The (010) surface of Sn₂BaO₃ in C2/c (outermost layer 2 Sn, subsurface 2 O, from the bulk band edges) was studied in r2SCAN, where its ionisation energy equals 3.83 eV.
Within HSE06, the (201) surface of K2SnBr6 in P4/mnc (ending in half a plane of Br over half a plane of Br, half a plane of K2Br2, half a plane of Br, Sn, half a plane of Br and K2Br2, from the bulk band edges) is found to have an ionisation energy of 7.52 eV.
Within r2SCAN, the (011̄2) surface of RhF₃ (rhodium trifluoride) in R3̄c (outermost layer a half-occupied layer of F, subsurface F and Rh, from the bulk band edges) is found to have an ionisation energy of 8.21 eV.
Experiment gives SnS (orthorhombic (GeS-type, Pnma)) an ionisation energy of 4.87 eV ((100) face, XPS secondary cut-off). The (100) surface of SnS (tin(II) sulfide) in P2₁2₁2₁ (outermost layer Sn, subsurface Sn and S, from the bulk band edges) was studied in HSE06, where its ionisation energy equals 5.39 eV.
Within r2SCAN, the (110) surface of AlCuTeSe in I2₁2₁2₁ (outermost layer CuAlSe₂, subsurface CuAlTe₂, from the bulk band edges) is found to have an ionisation energy of 5.18 eV.
Within HSE06, the (101) surface of SnCd₂SiAs₄ in I4̄ (outermost layer Cd, subsurface As and Sn, from the bulk band edges) is found to have an ionisation energy of 5.08 eV.
Within HSE06, the (111) surface of ZrBa₆O₈ in Fm3̄m (outermost layer a half-occupied layer of Ba, subsurface O, from the bulk band edges) is found to have an ionisation energy of 2.62 eV.
Within r²SCAN+U, the (101̄) surface of MoScCa₂O₆ in P2₁/c (outermost layer O, subsurface O and O, from the bulk band edges) is found to have an ionisation energy of 4.31 eV.
Within r2SCAN, the (101̄4) surface of double perovskite MgLa₂GeO₆ (outermost layer O, subsurface O and La₂MgGeO₂, from the bulk band edges) is found to have an ionisation energy of 6.69 eV.
The (010) surface of ZnHg₂S₃ in Cmc2₁ (outermost layer S, subsurface Hg₂ZnS₂, from the bulk band edges) was studied in r2SCAN, where its ionisation energy equals 5.97 eV.
Within r2SCAN, the (010) surface of SrBi₂Ta₂O₉ (SBT) in Aea2 (outermost layer 2 O, subsurface Ta, from the bulk band edges) is found to have an ionisation energy of 7.04 eV.
Within HSE06, the (001) surface of berthierite (FeSb₂S₄) (outermost layer S, subsurface S and Fe, from the bulk band edges) is found to have an ionisation energy of 6.25 eV.